{"compound": "Ta3Mn2", "space_group": "R-3m", "method": "DFT (r2SCAN)", "density [g/cm³]": 14.41, "mean distance to the nearest neighbour [Å]": 2.598, "lattice constant a [Å]": 4.362, "lattice constant c [Å]": 13.70, "mean distance from the Mn site to its 8 nearest neighbours [Å]": 2.659}
{"compound": "Cd₂Al", "space_group": "Cmmm", "method": "vdW-DF-C09", "lowest optical phonon at the zone centre (negative if imaginary) [cm⁻¹]": 65.97}
{"compound": "Nb₂CSi", "space_group": "P6₃/mmc", "method": "hybrid DFT (HSE06)", "volume [Å³ per atom]": 14}
{"compound": "W₂TaAl₃", "space_group": "Cmmm", "method": "DFT-PBEsol", "bulk modulus [GPa]": 193}
{"compound": "Pt₃Cu₂", "space_group": "R-3m", "method": "DFT-PBEsol", "bulk modulus [GPa]": 242}
{"compound": "RhNi₃Al₄", "space_group": "Im-3m", "method": "DFT (LDA)", "energy of formation [eV per atom]": -0.8}
{"compound": "AcLaTl2S4", "space_group": "P2/m", "method": "hybrid DFT (HSE06)", "highest zone-centre vibration of the computed cell [cm⁻¹]": 251.2}
{"compound": "trinickel nitride", "space_group": "P-6m2", "method": "PET-OMat-S (machine-learned potential)", "elastic constant C44 [GPa]": 78.39, "Poisson's ratio (Hill average)": 0.315, "longitudinal speed of sound in a polycrystal [km/s]": 6.387, "transverse speed of sound in a polycrystal [km/s]": 3.319, "elastic Debye temperature [K]": 518.4}
{"compound": "Cd₂SCl₂", "space_group": "P-3m1", "method": "HSE06+D3(BJ)", "computed band gap [eV]": 3.0}
{"compound": "Pb₂CaMoO₆", "space_group": "C2/m", "method": "HISS", "mean electron mass [electron masses]": 0.80}
{"compound": "tetragonal zircon bismuth vanadium tetraoxide", "space_group": "I4₁/amd", "measured": "BiVO4 (C2/c): thermal conductivity 1.74 W/(m K) (polycrystal, 96% dense, 295 K, laser flash diffusivity with DSC heat capacity)", "method": "PET-MAD-S 1.6+D3(BJ) (machine-learned potential)", "mean lattice thermal conductivity at 300 K [W/(m K)]": 2.223, "lattice thermal conductivity across the c axis at 300 K [W/(m K)]": 1.740, "lattice thermal conductivity along the c axis at 300 K [W/(m K)]": 3.187, "mean lattice thermal conductivity at 300 K with a single isotope of each element [W/(m K)]": 2.224}
{"compound": "CdSiN2", "space_group": "I-42d", "system": "+2.4% biaxial strain in the (001) plane, other dimensions held", "method": "hybrid DFT (HSE06)", "computed smallest direct gap [eV]": 3.311, "energy relative to the unstrained cell [meV/atom]": 17.48, "mean in-plane stress, positive in tension [GPa]": 9.445}
{"compound": "RhPt", "space_group": "R-3m", "method": "DFT-PBEsol", "density of states within about 0.2 eV of the Fermi level [states/eV per atom]": 1.610, "mean Fermi velocity [10⁵ m/s]": 3.969}
{"compound": "LuInNb2O8", "space_group": "Cm", "method": "DFT-PBEsol", "computed smallest direct gap [eV]": 3.848}
{"compound": "Na2AgNbO4", "space_group": "I-42m", "method": "DFT-PBEsol", "bulk modulus [GPa]": 56}
{"compound": "ordered Ga₀.₅Al₀.₅AsSb₂", "space_group": "Cm", "method": "DFT-PBEsol", "computed band gap [eV]": 0.0}
{"compound": "L12 TiPt3", "space_group": "Pm-3m", "measured": "volume 14.80 Å³/atom (diffraction)", "method": "DFT (LDA)", "volume [Å³ per atom]": 15}
{"compound": "Mo₃Cu₂Al₃", "space_group": "P3m1", "method": "DFT-PBEsol", "lowest optical phonon at the zone centre (negative if imaginary) [cm⁻¹]": 101.4, "resistivity from phonons at 300 K (in the basal plane) [μΩ cm]": 66.31, "resistivity from phonons at 300 K (along c) [μΩ cm]": 174.2, "electron-phonon coupling constant λ": 0.525, "electrons' mean free path at 300 K [nm]": 2.868}
{"compound": "Sc2CoNi5B4", "space_group": "Cmmm", "method": "DFT-PBEsol", "remark": "doubtful: the cell and its end members may not have kept one structure", "energy of mixing from ScCo3B2 and ScNi3B2 in the P6/mmm structure [meV/atom]": -9.969}
{"compound": "IrN2", "space_group": "P21/c", "system": "-1.5% uniaxial strain along [100]", "method": "DFT (r2SCAN)", "lowest optical phonon at the zone centre (negative if imaginary) [cm⁻¹]": 178.3}
{"compound": "hexagonal zinc monosulfide", "system": "ε = -2.4% along [11-20], all other strain components zero", "method": "DFT (r2SCAN)", "energy relative to the unstrained cell [meV/atom]": 4.744, "uniaxial stress, positive in tension [GPa]": -3.158}
{"compound": "Mg6SnS8", "space_group": "Fm-3m", "method": "DFT-PBEsol", "lowest optical phonon at the zone centre (negative if imaginary) [cm⁻¹]": 102.9, "mean electronic relative permittivity": 5.822, "long-wavelength refractive index (mean over directions)": 2.413, "birefringence (extraordinary less ordinary index)": 0.000}
{"compound": "CsCl-type iron monosilicide", "system": "ε_biax = +3% in the (001) plane", "method": "HISS", "volume [Å³ per atom]": 10}
{"compound": "ZrNi2Si2", "space_group": "I4/mmm", "measured": "volume 13.61 Å³/atom (diffraction)", "method": "DFT (LDA)", "volume [Å³ per atom]": 13}